DFT (LDA) gives the (100) surface of CaPd2Ge2 in I4/mmm (8.7 Å film) a density of states within about 0.2 eV of the Fermi level of 0.546 states/eV per atom.

DFT-PBEsol gives the (11-20) facet of Al2CS in R3m (8.5 Å thick film) a surface energy of 1.17 J/m².

DFT-r2SCAN gives a neutral silicon-site vacancy (site 5 of 5) in Ge7Si5 in R3 (cell size N_atoms = 24) a mean outward shift of the defect site's first shell of neighbours of -0.184 Å and a largest shift of a host atom of 0.349 Å.

DFT-PBEsol gives Ni2GeSi in Pmc2_1 a lattice constant a of 3.428 Å, a lattice constant b of 5.628 Å, a lattice constant c of 5.182 Å, a density of 7.245 g/cm³, a mean distance to the nearest neighbour of 2.293 Å and a shortest distance between two atoms of 2.269 Å.

DFT-PBEsol predicts that the (110) facet of cubic BP (20.9 Å thick film) (remark: doubtful: it includes the strain energy of another functional's geometry) has a surface energy of 2.19 J/m².

PBE+D3(BJ) predicts that a two-dimensional (2D) nanosheet of TiSnS3Se in Pm (1L nanosheet) has a formation energy of -0.74 eV per atom.

DFT-PBE gives Sn4Te3Se in Pm-3m a formation energy of -0.30 eV per atom.

MACE-MPA-0 (machine-learned potential) predicts that a neutral gallium-site vacancy (next to 4 Sb) in In2Ga2AsSb3 in P1 (32 atoms per supercell, pure elements as reference) has a formation energy of 1.23 eV.

DFT-PBEsol predicts that SrZn2Sb2 in P-3m1 has a formation energy of -0.47 eV per atom.

DFT-PBEsol predicts that Ga substituting for Al in V2AlC MAX phase in P63/mmc (1 in 8) has a density of states within about 0.4 eV of the Fermi level of 0.545 states/eV per atom.

DFT-PBE gives the (11-20) facet of PbSnBi2 in P3m1 (7.6 Å thick film) (remark: doubtful) a density of states within about 0.2 eV of the Fermi level of 0.364 states/eV per atom.

DFT-r2SCAN gives GaB5As6 in Cm a lattice constant a of 13.04 Å, a lattice constant b of 3.457 Å and a lattice constant c of 8.332 Å.

PET-OMat-S (machine-learned potential) gives Sc3RuC4 in Immm a volume of 11.6 Å³ per atom. In experiments on it, the volume is 11.51 Å³/atom (293 K, diffraction).

SevenNet-l3i5 (machine-learned potential) predicts that the (001) facet of bronze-phase TiO2 (6.3 Å thick film) has a surface energy of 0.41 J/m². As measured, TiO2 (rutile, P42/mnm) has a mean surface energy of 2.2 J/m² (calorimetry).

RPBE predicts that substitutional platinum on the nickel site in Nb4NiSi in P4/mcc (substituted fraction x = 1/4) (remark: doubtful: it includes the strain energy of another functional's geometry) has a substitution energy of -0.69 eV.

DFT-PBE gives Mn2CoZnF8 in P2/m a mean distance from Co to its 6 nearest neighbours of 2.075 Å and a mean distance from Mn to its 6 nearest neighbours of 2.145 Å.

DFT-PBEsol gives Y2InCu in P4/mmm a transverse speed of sound in a polycrystal of 2.264 km/s and an elastic Debye temperature of 263.7 K.

DFT-PBE gives substitutional aluminum on the silicon site (site 2 of 3) in Ge7Si3 in Cm (substituted fraction x = 1/9) a lattice constant a of 6.977 Å, a lattice constant b of 4.032 Å, a lattice constant c of 16.49 Å, a mean distance from the doped site to its 4 nearest neighbours of 2.476 Å and a change in volume per atom of 0.755 %.

DFT-r2SCAN gives Sn3SiO8 in P2 an energy of mixing from SnO2 and SiO2 in the Pbcn structure of 63.36 meV/atom.

DFT (LDA) predicts that vulcanite CuTe in Pmmn has a density of states within about 0.2 eV of the Fermi level of 0.355 states/eV per atom and a mean Fermi velocity of 7.252 10⁵ m/s.

WC gives CuZn in P4/mmm a density of states within about 0.4 eV of the Fermi level of 0.253 states/eV per atom.

DFT-PBEsol predicts that Bi2Ta3NbGe4Sb2 in I4mm has a density of 11.39 g/cm³, a mean distance to the nearest neighbour of 2.758 Å, a lattice constant a of 5.301 Å, a lattice constant c of 16.47 Å, a mean distance from Nb to its 9 nearest neighbours of 2.850 Å and a mean distance from Ta to its 9 nearest neighbours of 2.843 Å.

r2SCAN+rVV10 gives a two-dimensional (2D) nanosheet of SnPb3O4 in I4mm (thickness of 2 layers) an electron effective mass of 0.49 electron masses.

PET-OMAD-S+D3(BJ) (machine-learned potential) predicts that the (11-20) facet of Li3As in P6/mmm (11.3 Å thick film) has a surface energy of 0.80 J/m².